First-principles data

Task: estimate the DFT-LDA result for a (110)-oriented surface of rock-salt cesium chloride (4.9 Å film).
Answer: ionization potential 5.92 eV
Experiment gives CsCl (Pm-3m) an ionisation energy of 7.71 eV (photoelectric threshold).

Q: What does r2SCAN meta-GGA give for the (100) surface of SrPtGe3 in I4mm (6.7 Å film) (remark: doubtful: it includes the strain energy of another functional's geometry)?
A: The specific surface energy is 0.79 J m⁻².

Task: estimate the r2SCAN meta-GGA result for Al2InGaP4 in Pm, No. 6.
Answer: bulk modulus B 83 GPa

Task: estimate the DFT (PBE) result for the (10-10) surface of W2AlN in P63/mmc (4.9 Å film).
Answer: near-Fermi-level density of states (DOS, window half-width ≈ 0.2 eV) 0.765 states/eV per atom

Task: estimate the r²SCAN+rVV10 result for a (11-20)-oriented surface of aluminum monoxycarbide in P-6m2, No. 187 (5.2 Å film) (remark: doubtful: it includes the strain energy of another functional's geometry).
Answer: specific surface energy 1.64 J m⁻²

Q: What does HSE06 hybrid DFT give for In_Pb in PZT 50/50 in P4mm, No. 99 (1 in 6)?
A: The calculated largest eigenvalue gap in the neighborhood of the Fermi level is 1.436 eV, the calculated energy separation between the highest filled and lowest empty states is 1.436 eV, the net spin magnetic moment per cell is 1 μB and the maximum local spin moment is 0.175 μB.

Task: estimate the DFT (PBE) result for Mg2GeSiN4 in Pc, No. 7.
Answer: a 5.126 Å, cell length b 5.429 Å, lattice parameter c 8.325 Å, theoretical density 3.729 g cm⁻³, mean nearest-neighbour distance 1.853 Å and conventional-cell β 127.9 degrees

Task: estimate the DFT (PBEsol) result for a (110)-oriented surface of zinc-blende SiGe (9.8 Å film, hydrogen-capped).
Answer: E_surf with the bulk solid and H2 molecules as reference states 0.281 J m⁻²

Task: estimate the WC result for CuAu-type InGaP2.
Answer: CBM effective mass 0.08 m₀
Measurements on InGaP2 (alloy, F-43m) find an electron mass of 0.092 m_e (film, optically detected cyclotron resonance).

Q: What does PBE+D3(BJ) give for an atomically thin sheet of BiSbSeTe2 in R3m, No. 160 (3 layers)?
A: The cleavage energy Ecl is 0.45 J m⁻².

Q: What does r2SCAN meta-GGA give for NaTiO2 in R3m, No. 160?
A: The near-Fermi-level density of states (DOS, window half-width ≈ 0.4 eV) is 0.483 states/eV per atom.

Task: estimate the DFT-LDA result for molybdenum disulfide in Cm, No. 8.
Answer: mean atomic volume 16.8 A^3/atom
In experiments on MoS2 (R3m), the volume is 17.61 Å³/atom (diffraction).